Calculated properties

Calculations on ZnSiO3 (Ibam, no. 72) ((001) plane strained biaxially by -0.75%) with PET-OMAD-S (machine-learned potential) yield a strain energy per atom of 0.310 meV per atom and a half-trace of the in-plane stress tensor (compression negative) of -0.245 GPa.
Calculations on BaPb3S2Se2 (R-3m) (on the lattice of SrPb3S2Se2) with WC yield a calculated smallest direct gap of 0.655 eV.
Calculations on wurtzite InSb (P6_3mc, no. 186) (+3.6% (11-20) biaxial strain, out-of-plane dimension fixed) with rSCAN yield a strain energy per atom of 25.62 meV per atom and a half-trace of the in-plane stress tensor (compression negative) of 3.083 GPa.
Calculations on B2 PtHf (Pm-3m, no. 221) with RPBE yield a density of electronic states g(E) within roughly 0.2 eV on either side of the Fermi level of 0.820 states/eV per atom, a mean Fermi velocity ⟨vF⟩ of 5.972 10⁵ m/s, a polycrystalline shear modulus in the Voigt-Reuss-Hill approximation of 32.23 GPa, a Hill Young's modulus EH of 90.92 GPa, an elastic stiffness constant C11 of 194.3 GPa and an elastic stiffness constant C12 of 156.3 GPa.
Calculations on TaTiSi4 (P2_1/m, no. 11) with r2SCAN meta-GGA yield a minimum first-shell distance around Ti of 2.578 Å and a largest Ti–ligand distance in the first coordination shell of 2.851 Å.
Calculations on SiGe3O8 (Immm) (at 3 GPa) with DFT (PBEsol) yield a calculated E_gap of 2.41 eV.
Calculations on TiNbCu4 (Amm2) (+1% biaxial strain in the (001) plane, other dimensions held) with r2SCAN meta-GGA yield a density of electronic states g(E) within roughly 0.2 eV on either side of the Fermi level of 0.540 states/eV per atom, a strain energy per atom of 2.400 meV per atom and a half-trace of the in-plane stress tensor (compression negative) of 3.249 GPa.
With PBE+D3(BJ), we obtain for cinnabar-type HgO (+1.5% [1-100] uniaxial strain) an a of 3.686 Å, a cell parameter along the c axis of 8.781 Å, a D_calc of 10.55 g cm⁻³ and an average Poisson strain of -0.417 %. As measured, unstrained HgO (P3121) has a = 3.577, c = 8.681 Å (diffraction). As measured, unstrained HgO (trigonal, P3121) has a density of 11.14 g/cm³.